Simulation summary

formula	space group	system	theory	remark	result	experimental value
MgY4P4O	P-43m	-	LDA	-	volume per atom 20 Å3/atom	-
Pb2SnTiO6	P4/mmm	-	PBE	-	E_f -1.8 eV per atom	-
Li2TiMoO6	R-3	-	PBE	doubtful: it includes the strain energy of another functional's geometry	E_f -2.3 eV per atom	-
NiBr2 (nickel bromide)	-	2D slab	PBEsol	-	electron affinity 5.1 eV	-
W2MoO9	Cmmm	biaxial ε∥ = -1.5%, (001) plane	PBEsol	-	unit cell dimension a 7.296 angstrom; cell parameter along the b axis 12.61 angstrom; c-axis length 3.809 angstrom; density 5.760 g/cm³; mean nearest-neighbor separation 1.886 angstrom; shortest W–X distance (X in the first shell) 1.886 angstrom	-
MoS2 (molybdenum disulfide)	-	2D slab, under an in-plane biaxial strain of -1.6%	PET-OMAD-S (machine-learned potential)	-	softest optical mode frequency at q = 0 (negative if unstable) 273.7 cm⁻¹	-
HfW2TiSi4	Pmm2	P = 10 GPa	PBEsol	-	density 10.22 g/cm³; mean nearest-neighbor separation 2.572 angstrom; ⟨d⟩ from the W site to its 12 NNs 2.734 angstrom	-
Pt3PdGe2Si2	Pm	+0.8% uniaxial deformation along [100]	r²SCAN	-	unit cell dimension a 5.741 angstrom; cell parameter along the b axis 3.616 angstrom; c-axis length 6.079 angstrom; density 11.75 g/cm³; mean nearest-neighbor separation 2.437 angstrom; shortest Pd–X distance (X in the first shell) 2.480 angstrom	-
thortveitite (scandium disilicate)	-	-	PBEsol	-	me* 1.91 m₀	-
NbP (niobium phosphide)	P63/mmc	-	TPSS	-	calculated band-gap energy 0.0 eV	NbP (I41md): band gap 0 eV (a metal, no gap)
CdIn2GeO6	P-6m2	-	PBE	-	unit cell dimension a 3.527 angstrom; c-axis length 12.74 angstrom; density 6.181 g/cm³; mean nearest-neighbor separation 2.016 angstrom; distance from Ge to its farthest first-shell neighbor 2.036 angstrom	-
RhCu2	I4/mmm	on the lattice of CoCu2	PBE	-	mean nearest-neighbor separation 2.493 angstrom; ⟨d⟩ from the Rh site to its 12 NNs 2.570 angstrom	-